{"formula": "InSb3S6", "sg": "P2_1/m", "case": "free-standing 2D crystal, 1-layer", "xc": "rVV10", "CBM depth below vacuum [eV]": 4.70}
{"formula": "FePt3", "sg": "P4/mmm", "case": "Ag-on-Pt substitution (site 1 of 2), on 1 of 24 sublattice sites", "xc": "HSE06 hybrid DFT", "DOS within ~0.4 eV of EF [states/eV per atom]": 0.439, "total magnetic moment per cell [μB]": 0.000, "largest local magnetic moment (spin contribution) [μB]": 3.900}
{"formula": "GdNi4As2", "sg": "P42/mnm", "case": "(100) surface, 10.8 Å film", "xc": "SevenNet-l3i5 (machine-learned potential)", "E_surf [J/m²]": 1.22}
{"formula": "Sc3Pt2Ga3", "case": "(10-10) slab, ≈12-Å-thick layer, indices in the ordered crystal's lattice basis", "xc": "DFT (PBEsol)", "work function [eV]": 3.72}
{"formula": "Sr3Cd2P4", "sg": "C2/m", "case": "(010)-oriented surface, thickness t = 4.3 Å", "xc": "r2SCAN meta-GGA", "average nearest-neighbor distance [Å]": 2.582, "slab thickness between the outermost nuclei [Å]": 2.326, "shortest nearest-neighbor distance [Å]": 2.142}
{"formula": "hexagonal perovskite Ba5Ta4O15", "case": "As-on-O substitution (site 3 of 3), on 1 of 15 sublattice sites", "xc": "DD-r²SCANH", "theoretical largest eigenvalue gap in the neighborhood of the Fermi level [eV]": 1.043, "theoretical energy separation between the highest filled and lowest empty states [eV]": 0.000, "experiment": "undoped Ba5Ta4O15 (P-3m1): band gap 3.98 eV (powder, UV-vis diffuse reflectance)"}
{"formula": "Ta2WV3C6", "sg": "C2/m", "case": "neutral V vacancy (site 1 of 2), 24-atom cell, from the pure elements", "xc": "BLYP", "remark": "doubtful: it includes the strain energy of another functional's geometry", "defect formation enthalpy ΔHf [eV]": 3.30}
{"formula": "Ir3Si", "sg": "I4/mcm", "case": "Co-on-Si substitution, on 1 of 8 sublattice sites", "xc": "SevenNet-0 (machine-learned potential)", "substitution energy [eV]": 2.31}
{"formula": "V2WB6", "sg": "P6/mmm", "xc": "DFT-LDA", "DOS within ~0.4 eV of EF [states/eV per atom]": 0.458}
{"formula": "SrMgAu2Ga2", "sg": "P-3m1", "case": "(10-10) surface, 7.7 Å film", "xc": "HSE06 hybrid DFT", "theoretical energy gap [eV]": 0.00}
{"formula": "Hf2Zr3Se4Te6", "sg": "Cm", "xc": "rVV10", "enthalpy of formation [eV/atom]": -0.99}
{"formula": "Hf2NiSi3", "sg": "Fmmm", "xc": "r2SCAN meta-GGA", "DOS within ~0.4 eV of EF [states/eV per atom]": 0.240}
{"formula": "Nb5Mo", "sg": "P4/mmm", "xc": "HSE06 hybrid DFT", "remark": "doubtful: it includes the strain energy of another functional's geometry", "enthalpy of formation [eV/atom]": -0.04}
{"formula": "MgAg2GeTe4", "sg": "I-42m", "xc": "mBEEF", "remark": "doubtful: it includes the strain energy of another functional's geometry", "enthalpy of formation [eV/atom]": -0.36}
{"formula": "Rb2PdF2Cl2", "sg": "Pmm2", "case": "neutral F vacancy, periodic cell with 28 atoms", "xc": "HSE06 hybrid DFT", "remark": "doubtful", "theoretical largest eigenvalue gap in the neighborhood of the Fermi level [eV]": 2.227}
{"formula": "La4Pt", "sg": "I4/m", "xc": "HSEsol", "DOS within ~0.4 eV of EF [states/eV per atom]": 1.036}
{"formula": "BaNi3Ga2", "sg": "P-1", "case": "(100) surface, 8.2 Å film", "xc": "HSEsol", "DOS within ~0.2 eV of EF [states/eV per atom]": 0.391}
{"formula": "K3Na2I5", "sg": "Immm", "case": "(010)-oriented surface, thickness t = 3.4 Å", "xc": "SevenNet-l3i5 (machine-learned potential)", "E_surf [J/m²]": 0.08}
{"formula": "SnPb2Ge2Si", "sg": "Cm", "xc": "SevenNet-l3i5 (machine-learned potential)", "remark": "doubtful: it relaxed to a cell whose proportions differ from the given one's by over 8%", "G_Hill [GPa]": 10.71, "Hill-averaged Young's modulus [GPa]": 29.91, "maximum zone-centre vibrational frequency of the computational cell [cm-1]": 341.3, "formation energy referenced to the Cm phases of SnGe4Si and SnPb4Si [meV atom⁻¹]": 34.03, "Poisson's ratio (Voigt–Reuss–Hill average)": 0.396, "polycrystalline longitudinal sound velocity [km/s]": 3.136}
{"formula": "SrMgAl3", "sg": "I-4m2", "case": "neutral Sr vacancy, periodic cell with 45 atoms", "xc": "DFT (PBEsol)", "DOS within ~0.4 eV of EF [states/eV per atom]": 0.325}
{"formula": "Si6Ge5S", "sg": "Pm", "case": "intermediate defect pair", "xc": "PET-OMat-S (machine-learned potential)", "defect pairing energy (negative when pairing is favourable) [eV]": 0.166}
{"formula": "antifluorite K2OsBr6", "case": "S-on-Br substitution, with 16.7% sulfur", "xc": "DFT (PBEsol)", "R at 589 nm [%]": 20.20, "refractive index at 589 nm": 1.832, "refractive index at 193 nm": 1.863, "extinction coefficient k at 193 nm": 0.742}
{"formula": "Ba2ScRuO6", "sg": "Fm-3m", "case": "neutral native Sc interstitial, periodic cell with 30 atoms", "xc": "HSE06 hybrid DFT", "remark": "not the ground state", "theoretical energy separation between the highest filled and lowest empty states [eV]": 0.923, "total magnetic moment per cell [μB]": 6, "largest local magnetic moment (spin contribution) [μB]": 2.069}
{"formula": "Co2PdNiTe6", "sg": "R3", "case": "neutral Pd-on-Co antisite (next to 1 Pd and 6 Te), periodic cell with 30 atoms", "xc": "SG4", "DOS within ~0.4 eV of EF [states/eV per atom]": 0.646}
{"formula": "CdHg2Zn3Se6", "sg": "Pmm2", "xc": "r2SCAN meta-GGA", "atomic volume [Å³/atom]": 25.9}
{"formula": "La5Zn4Al", "sg": "P4/mmm", "xc": "DFT (PBEsol)", "remark": "without LO-TO splitting", "highest-frequency Γ mode without LO–TO splitting [cm-1]": 202}
{"formula": "NiCu2Al2", "sg": "R-3m", "case": "Co-on-Ni substitution, on 1 of 7 sublattice sites", "xc": "DFT (PBEsol)", "DOS within ~0.4 eV of EF [states/eV per atom]": 0.587, "spin polarization near the Fermi level [%]": -16.28, "total magnetic moment per cell [μB]": 2.207, "largest local magnetic moment (spin contribution) [μB]": 1.578}
{"formula": "Mg2Rh", "sg": "I4/mmm", "case": "(110)-oriented surface, thickness t = 11.2 Å", "xc": "rVV10", "remark": "doubtful", "DOS within ~0.2 eV of EF [states/eV per atom]": 0.471}
{"formula": "La4AlInO", "sg": "I4mm", "xc": "SevenNet-0 (machine-learned potential)", "incompressibility [GPa]": 53}
{"formula": "Fr2TaCl6", "sg": "Fm-3m", "xc": "r²SCAN+SOC", "enthalpy of formation [eV/atom]": -1.92}
{"formula": "CaSb", "sg": "P6_3/mmc", "case": "(10-10)-oriented surface, thickness t = 12.3 Å", "xc": "DFT-LDA", "remark": "doubtful: the k-mesh, or the interpolation on it, may be too coarse", "E_surf [J/m²]": 0.58}
{"formula": "Nb4WGe3", "sg": "I4/mcm", "case": "(100)-oriented surface, thickness t = 10.0 Å", "xc": "r2SCAN meta-GGA", "E_surf [J/m²]": 2.47}